Calculated properties

Crystal & Space group & System & measured & Theory & Remark & Result \\
\hline
rhombohedral antimony selenide & R-3m & - & Sb2Se3 (Pnma): volume 27.09 Å³/atom (diffraction) & PET-MAD-S 1.6+D3(BJ) (machine-learned potential) & - & volume 27 Å³/atom \\
LiScNCl & R3m & - & - & HSE & - & theoretical band gap 4.9 eV \\
GaTeCl & Pnnm & ultrathin sheet, 1-layer slab & - & PBE+D3(BJ) & - & hole mass (harmonic mean over directions) 0.339 m_e \\
GeSnO$_4$ & C2 & - & - & GGA-PBEsol & - & density 3.797 g/cm³; mean distance to the nearest neighbour 1.835 Å; lattice constant a 9.141 Å; lattice constant b 5.312 Å; lattice constant c 9.201 Å; β of the conventional cell 91.42 ° \\
MgZnO$_2$ & P4/mmm & neutral interstitial F atom (F$_{\mathrm{i}}$), supercell size: 32 atoms & - & HSE & - & theoretical gap between filled and empty levels 2.652 eV; net spin moment of the cell 1 μB; largest spin moment on one atom 0.657 μB \\
Cs2NF & - & (100) film, about 7 Å thick (on the ordered crystal's own axes) & - & GGA-PBEsol & - & ionization energy 4.1 eV \\
NbPBr & P-6m2 & neutral Nb vacancy (V$_{\mathrm{Nb}}$) (next to 6 Br), -0.75% biaxial (0001) strain, 24-atom supercell, elemental reference states & - & r2SCAN+rVV10 & doubtful: it includes the strain energy of another functional's geometry & defect formation energy 0.5 eV \\
Ti$_5$C$_2$N$_3$ & C2/m & O incorporated on the C sublattice (O$_{\mathrm{C}}$), 1 in every 6 substituted & - & WC & doubtful: it includes the strain energy of another functional's geometry & substitution energy -3.8 eV \\
VSn$_3$S$_8$ & P-3m1 & - & - & LDA & doubtful: it includes the strain energy of another functional's geometry & energy of formation -0.6 eV/atom \\
GaAlN2 & P3m1 & (11-20) surface, 9.4 Å film & - & GGA-PBEsol & - & electron affinity 3.4 eV \\
SnSb$_2$Te$_4$ & R-3m & ultrathin sheet, 2 layers thick & - & rev-vdW-DF2 & - & ionization energy 4.9 eV \\
Nb$_6$AlAu & Pm-3 & - & - & SCAN & doubtful & density of states within about 0.4 eV of the Fermi level 1.210 states/eV per atom \\